Simulation summary

Within HSE, rhombohedral Al₄P₃As in No. 160 is found to have a theoretical minimum vertical band gap of 3.036 eV.

Within rVV10, HfTi3N4Br4 in Pm is found to have a mean atomic volume of 17.2 Å3/atom.

Within PET-OMat-S (machine-learned potential), orthorhombic Cs₄Na₂Li₂TeSe₃ in No. 42 (at 4.5 GPa) is found to have a softest optical mode frequency at q = 0 (negative if unstable) of 50.47 cm^-1.

CsScGeBr6 in P312 was studied in r²SCAN (remark: without LO-TO splitting), where its highest Γ-point phonon frequency equals 253 cm^-1.

orthorhombic lanthanum yttrium tungsten nitride LaYW₂N₆ in No. 38 was studied in r²SCAN, where its lattice parameter a equals 6.174 angstrom, its b lattice parameter equals 3.482 angstrom, its lattice parameter c equals 13.47 angstrom, its D_calc equals 7.794 g/cc and its mean nearest-neighbor separation equals 1.969 angstrom.

orthorhombic hafnium tantalum germanide HfTaGe in No. 46 was studied in HSE, where its electronic DOS in a window of about ±0.2 eV centered on the Fermi energy equals 0.374 states/eV per atom.

rhombohedral CdSiF₆ in No. 148 was studied in GGA-PBEsol, where its C33 equals 64.97 GPa, its C44 equals 36.39 GPa, its ν_VRH equals 0.137, its polycrystalline longitudinal sound velocity equals 3.480 km s⁻¹, its aggregate shear-wave velocity VS equals 2.257 km s⁻¹ and its Debye characteristic temperature from elastic data equals 315.9 K.

orthorhombic tridymite (silica) in No. 20 (at 3 GPa) was studied in non-SCC DFTB (tight binding), where its mean atomic volume equals 12.2 Å3/atom. Measurements on SiO2 (C2221) at ambient pressure find a volume of 15.08 Å³/atom (diffraction).

Within MS0, K2LiBi in Cmcm is found to have a me* of 0.13 m0.

Within PET-OMat-S+D3(BJ) (machine-learned potential), triclinic Y₂Cl₂I₃Br in No. 1 is found to have a bulk modulus K of 10 GPa.

Within HSE, orthorhombic Cs₂KNaOAt₂ in No. 71 is found to have a bulk modulus K of 11 GPa.

tetragonal lithium barium nitride LiBaN in No. 131 was studied in HSE (remark: doubtful), where its theoretical electronic band gap equals 0.32 eV.

cubic Mn₂CoSn intermetallic in No. 216 was studied in WC, where its net spin moment equals 1.90 Bohr magnetons per atom. Experimentally, it has a saturation moment per atom of 0.745 μB (polycrystal, 5 K, SQUID).

Within PBEsol+SOC, monoclinic calcium iron copper oxide Ca₃FeCu₂O₆ in No. 12 is found to have a net spin moment of 0.28 Bohr magnetons per atom.

Within DFT-LDA, tetragonal VIr₅ intermetallic in No. 123 is found to have an electronic DOS in a window of about ±0.2 eV centered on the Fermi energy of 0.885 states/eV per atom.

orthorhombic In₂GaBSb₂P₂ in No. 25 was studied in r²SCAN, where its electronic DOS in a window of about ±0.4 eV centered on the Fermi energy equals 0.127 states/eV per atom, its largest normal-mode wavenumber at the simulation cell's Brillouin-zone center equals 544.3 cm^-1 and its enthalpy of mixing ΔH_mix from the Pmm2 end members In₂GaBSb₄ and In₂GaBP₄ equals 84.61 meV atom⁻¹.

MgLaCd2 in Fm-3m was studied in DFT-LDA, where its mean atomic volume equals 23.6 Å3/atom.

monoclinic Na₂YBiTeSe₃ in No. 6 was studied in r²SCAN, where its mean atomic volume equals 27.9 Å3/atom.

tetragonal PbGeTe₄ in No. 97 was studied in HSE (remark: doubtful: the cell and its end members may not have kept one structure), where its enthalpy of mixing ΔH_mix from the I4/mcm end members PbTe₂ and GeTe₂ equals 32.25 meV atom⁻¹.

rhombohedral Mg₂Pb₅S₄Se₃ in No. 160 was studied in PET-OMat-S (machine-learned potential), where its softest optical mode frequency at q = 0 (negative if unstable) equals 24.14 cm^-1.

tetragonal magnesium cadmium telluride MgCd₃Te₄ in No. 121 was studied in HSE, where its theoretical minimum vertical band gap equals 1.939 eV.

Within GGA-PBEsol, monoclinic CaTlSbBr₂F₄ in No. 5 (remark: without LO-TO splitting) is found to have a highest Γ-point phonon frequency of 388 cm^-1.

tetragonal beryllium zinc lead nitride BeZnPb₂N₄ in No. 82 was studied in r²SCAN, where its D_calc equals 8.549 g/cc, its mean nearest-neighbor separation equals 1.929 angstrom, its lattice parameter a equals 4.702 angstrom, its lattice parameter c equals 9.571 angstrom and its Pb-site bond length averaged over the 4 nearest neighbours equals 2.200 angstrom.

orthorhombic mercuric iodide (HgI₂) in No. 36 (at 0.5 GPa) was studied in HSE06+D3, where its softest optical mode frequency at q = 0 (negative if unstable) equals 11.15 cm^-1.

Within GGA-PBEsol, Pb4SnS3Se2 in I4mm is found to have a softest optical mode frequency at q = 0 (negative if unstable) of 25.42 cm^-1.

Within HSE, orthorhombic Ti₃Hf intermetallic in No. 38 (constrained to the Ti₃Nb lattice) is found to have an electronic DOS in a window of about ±0.2 eV centered on the Fermi energy of 0.724 states/eV per atom and a Fermi velocity averaged over the Fermi surface of 3.625 10⁵ m/s.

Within GGA-PBEsol, InAl6P7 in Imm2 is found to have a hole conductivity effective mass (directional harmonic mean) of 0.440 m0, a Voigt–Reuss–Hill shear modulus of 43.46 GPa, an E_Hill of 111.2 GPa, a ν_VRH of 0.279 and a theoretical Vickers hardness (Hv, empirical model) of 6.563 GPa.

Within PET-OMat-S (machine-learned potential), trigonal In₄N₃As in No. 156 is found to have a softest optical mode frequency at q = 0 (negative if unstable) of 37.84 cm^-1.

Nb2CuCS2 in P3m1 (at 10 GPa) was studied in GGA-PBEsol, where its softest optical mode frequency at q = 0 (negative if unstable) equals 104.3 cm^-1.

tetragonal beryllium mercury sulfide BeHgS₂ in No. 115 (under uniaxial strain of -2.25% in the [001] direction, other dimensions fixed) was studied in GLLB-SC, where its theoretical minimum vertical band gap equals 2.278 eV.

tetragonal ZrIr₂Ga intermetallic in No. 139 was studied in DFT-LDA, where its electronic DOS in a window of about ±0.2 eV centered on the Fermi energy equals 0.257 states/eV per atom and its Fermi velocity averaged over the Fermi surface equals 8.132 10⁵ m/s.

Within PET-OMat-S (machine-learned potential), hexagonal La₂Ni₂GeSi in No. 187 is found to have a Voigt–Reuss–Hill shear modulus of 23.82 GPa, an E_Hill of 65.40 GPa, a C11 of 126.6 GPa, a C12 of 92.61 GPa, a C13 of 59.63 GPa and a C33 of 106.7 GPa.